Calculated properties

* ε-indium(II) selenide, freestanding sheet, 3 layers thick: HSE06@PBE theoretical energy gap 1.3 eV; vs experiment: InSe (P-6m2): optical gap 1.9 eV (film, 2 layers, 300 K, photoluminescence)
* dhcp cobalt metal(10-10) surface, film thickness 4.3 Å: r2SCAN meta-GGA theoretical energy gap 0.0 eV; vs experiment: bulk Co (A1, Fm-3m): band gap 0 eV (metallic, no gap)
* MoWSe3Te (space group C2/m, monoclinic): HSE06 hybrid DFT theoretical energy gap 1.2 eV
* TaInSr2O6 (space group P4/mmm, tetragonal): HSE06@PBE theoretical energy gap 2.5 eV; vs experiment: TaInSr2O6 (P21/c): band gap 3.84 eV (powder, diffuse reflectance)
* HfPtSSe3 (space group Cm), sheet, 1 layer: HSEsol theoretical energy gap 1.2 eV
* AuK3Ge4 (space group Pmmn, orthorhombic): r2SCAN meta-GGA theoretical energy gap 1.0 eV
* AlGa2As2Sb(010) surface (space group Cm, monoclinic), film thickness 8.4 Å: PBEsol+D3 theoretical energy gap 1.0 eV
* rock-salt silver(I) chloride (space group Fm-3m, cubic): B3LYP theoretical energy gap 2.8 eV; vs experiment: band gap 3.0 eV